When ZrNb7 (P2/m) (-1.5% biaxial strain in the (100) plane) is calculated with ADP (force field), the mean atomic volume is 18.0 Å3/atom.
We ran r2SCAN meta-GGA on Ti2CoCu (P4/mmm) and found that its mean atomic volume is 13.5 Å3/atom.
When beta-NiMn (at 8 GPa) is calculated with MEAM (force field), the mean atomic volume is 11.1 Å3/atom. As measured, NiMn (Pm-3m) at ambient pressure has a volume of 13.23 Å³/atom (diffraction).
When CHfSiO₆ (P1) (+1% biaxial strain in the (100) plane) is calculated with DFT (PBEsol), the mean atomic volume is 11.9 Å3/atom.
When GeSi₂O₆ (C222) is calculated with PET-MAD-S 1.6+D3(BJ) (machine-learned potential), the mean atomic volume is 14.4 Å3/atom.
When intermetallic Re₂AuGa (P4/mmm) is calculated with LAK, the mean atomic volume is 15.5 Å3/atom.
We ran SevenNet-0 (machine-learned potential) on intermetallic RuCoAl₂ (Fm-3m) and found that its mean atomic volume is 12.7 Å3/atom.
When zinc-blende SiGe (F-43m) (-0.8% biaxial strain in the (110) plane) is calculated with PET-MAD-S 1.6 (machine-learned potential), the mean atomic volume is 21.2 Å3/atom.
We ran DFT (PBE) on InAs (indium monoarsenide) (P6₃/mmc) and found that its mean atomic volume is 24.3 Å3/atom. In experiments on InAs (F-43m), the volume is 27.79 Å³/atom (diffraction).
When the scandium indium aluminum oxide ScIn₂AlO₆ (R3) (R3 order with 46% unlike pairs) is calculated with SevenNet-l3i5+D3(BJ) (machine-learned potential), the mean atomic volume is 11.4 Å3/atom.
When the magnesium cadmium telluride MgCdTe₂ (P3m1) (at 2 GPa) is calculated with optB88-vdW, the mean atomic volume is 33.6 Å3/atom.
When Li₁₆Sb₂N₈O (R-3) is calculated with DFT (PBE), the mean atomic volume is 9.9 Å3/atom.
When the titanium molybdenum nitride TiMoN₂ (R-3m) (at 3 GPa) is calculated with r2SCAN meta-GGA, the mean atomic volume is 9.7 Å3/atom.
When the samarium manganese aluminum sulfide Sm₃MnAlS₇ (P6₃) is calculated with DFT (PBE), the mean atomic volume is 21.6 Å3/atom.
When Ca₂TiSbO₆ (P4/mmm) is calculated with DFT (PBE), the mean atomic volume is 12.9 Å3/atom.
When the hafnium niobium nitride HfNbN₂ (Imma) is calculated with r2SCAN meta-GGA, the mean atomic volume is 11.1 Å3/atom.